DFT results

r²SCAN+rVV10 run on MgHg3S2Se2 in No. 160 finished: calculated energy gap = 0.00 eV
PBEsol run on Cr2GaN in No. 166 finished: E_form = -0.40 eV atom⁻¹
HSE06 run on Pb2SnTiO6 in No. 123 finished: calculated energy gap = 3.05 eV
GFN1-xTB (tight binding) run on TiO2(B) in C2/m, +4.5% shear strain between [001] and [010] (remark: doubtful) finished: conduction-band effective mass = 2.45 m_0 [lab value: unstrained TiO2 (anatase, I41/amd): electron mass = 1 m_e (single crystal)]
rMS-RPBEl run on Ta4CrMn3 in No. 123 finished: magnetic moment per atom = 0.07 μB/atom
HSE06+D3 run on zirconium trisulfide in No. 11, [001], [010] shear strain component = +2.25% finished: conduction-band effective mass = 0.70 m_0
LDA run on aluminum monoxide in No. 92 finished: cell volume per atom = 15.0 Å³ per atom
PBEsol run on TiCrIr6 in No. 123 finished: bulk modulus B = 339 GPa
MS1 run on C8H10N2O6 in No. 1 (remark: doubtful: it includes the strain energy of another functional's geometry) finished: E_form = -0.51 eV atom⁻¹
PBEsol run on InAl3P4 in Fmmm, on the lattice of InAl3As4 finished: calculated energy gap = 0.00 eV
r²SCAN+SOC run on Cu9In2Ge in No. 123 finished: E_form = 0.02 eV atom⁻¹
LDA run on RuCuAl3 in No. 107 finished: N(E) within ~0.2 eV of EF = 0.241 states/eV per atom
HSE06 run on MoWCo4Ni2 in No. 65, (010)-plane biaxial strain: +1.2% finished: calculated energy gap = 0.00 eV
r²SCAN+rVV10 run on CdSn2O2Br2 in C2/m finished: conduction-band effective mass = 0.45 m_0
PBEsol run on high tridymite (silica), [1-100], [0001] shear strain component = +1.2% finished: calculated smallest valence-to-conduction band gap at the same k-point = 5.426 eV [lab value: unstrained SiO2 (P42/mnm): optical gap = 8.75 eV (single crystal, 290 K, optical absorption threshold)]
rVV10 run on Pt5Se6Te4 in P-3m1 finished: E_form = -0.33 eV atom⁻¹